ZrPbGeSiO8 (I-4)
functional: PBEsol
crystal density: 6.912 g/cm3
average nearest-neighbour interatomic distance: 1.796 Å
a-axis length: 4.825 Å
unit-cell edge length c: 10.88 Å
average nearest-neighbor distance around Zr (CN = 8): 2.203 Å
average nearest-neighbor distance around Pb (CN = 8): 2.294 Å

monoclinic indium(II) selenide
functional: r²SCAN+D3(BJ)
formation energy per atom: -0.65 eV atom⁻¹
experiment: InSe (phase not stated): formation enthalpy -28 kcal/mol (298 K)

Zr2Br3Cl5 (P1)
functional: PBE+D3(BJ)
remark: doubtful
electron band mass: 3.06 m_0

Bi3As5 (R3m), neutral H interstitial, Bi-rich case, periodic cell with 32 atoms
functional: LDA
remark: doubtful: it includes the strain energy of another functional's geometry
ΔEf: 0.52 eV

rocksalt strontium monosulfide (110), t_film = 16.9 Å
functional: PBEsol
theoretical Eg: 1.93 eV
experiment: bulk SrS (rock salt, Fm-3m): band gap 4.3 eV (indirect)

stibioclaudetite (SbAsO3) (P21/c)
functional: PBE+D3(BJ)
crystal density: 5.109 g/cm3
average nearest-neighbour interatomic distance: 1.867 Å
a-axis length: 4.511 Å
unit-cell edge length c: 6.760 Å
angle β between the conventional lattice vectors a and c: 126.4 deg
average nearest-neighbor distance around As (CN = 3): 1.829 Å
experiment: a = 4.58, b = 13.16 Å (X-ray diffraction, on the paper's own axes)

rutile NiF2 (P42/mnm), Se substituting for F, under -0.8% of biaxial strain in the (001) plane, 1 in 16
functional: PBEsol
total magnetic moment per cell: 0.999 μB
largest local magnetic moment (spin contribution): 1.564 μB

Pb2TeS (R-3m), neutral Te vacancy, 28-atom cell, from the pure elements
functional: MACE-MPA-0 (machine-learned potential)
ΔEf: 1.65 eV

MoSSe (C2/m), nanosheet, 2 monolayers
functional: PBE+D3(BJ)
EA: 4.10 eV

niobium(IV) sulfide (P63/mmc), nanosheet, 1 ML
functional: PBEsol
electron work function: 6.11 eV

SrCu2Ga (11-20) (R-3m), t_film = 4.2 Å
functional: r2SCAN
density of states N(E) averaged over approximately EF ± 0.2 eV: 0.827 states/eV per atom

nickel monosilicide (Pmmn)
functional: AM05
formation energy per atom: -0.60 eV atom⁻¹
experiment: NiSi (Pnma): formation enthalpy -20.5 kcal/mol (298 K)

RuNiAl2 (110) (P4/mmm), t_film = 10.5 Å
functional: PBEsol
density of states N(E) averaged over approximately EF ± 0.2 eV: 0.538 states/eV per atom

Hf3Zr3C4N2 (P321)
functional: PET-MAD-S 1.6 (machine-learned potential)
S-wave velocity of the polycrystalline material: 3.749 km/s
θD from the mean sound velocity: 533.8 K

Nb2Rh5Cu2Al5 (P4mm), Sn substituting for Al (site 4 of 5), dopant: Sn, 20%
functional: r2SCAN
remark: doubtful: the average over energy may be far from the value at the Fermi level itself, and can even change the other way
density of states N(E) averaged over approximately EF ± 0.4 eV: 0.428 states/eV per atom

BaTl2 (10-10) (P63/mmc), t_film = 4.5 Å
functional: LDA
remark: doubtful: it includes the strain energy of another functional's geometry
E_surf: 0.85 J/m2

rocksalt magnesium selenide (001) (Fm-3m), t_film = 13.6 Å
functional: PW91
ionisation energy: 5.26 eV

Ge3Sn2SiN8 (C2)
functional: PBE
average nearest-neighbor distance around Si (CN = 4): 1.768 Å
average nearest-neighbor distance around Sn (CN = 4): 2.056 Å

sodium hexachloroniobate(V) (P21/c), nanosheet, 2 monolayers
functional: HSE06@PBE
ionisation energy: 8.59 eV

NbMoS2Se2 (P-6m2), neutral Mo-on-Nb antisite, 24-site supercell
functional: LDA
remark: doubtful
density of states N(E) averaged over approximately EF ± 0.4 eV: 0.343 states/eV per atom

TiWAl6 (010) (C2/m), t_film = 9.5 Å
functional: PW91
remark: doubtful: it includes the strain energy of another functional's geometry
E_surf: 1.84 J/m2

M'-type yttrium orthotantalate, neutral Y-site vacancy, supercell size: 24 atoms, reference: pure elements
functional: r²SCAN+rVV10
ΔEf: 15.88 eV

InGaPAs (Cm), S substituting for P (next to 3 Ga and 1 In), 1/8 substitution
functional: r2SCAN
remark: doubtful: it includes the strain energy of another functional's geometry
substitution energy: 0.25 eV

yttrium oxyselenide (P-3m1)
functional: PBE0@PBE
theoretical Eg^dir: 4.082 eV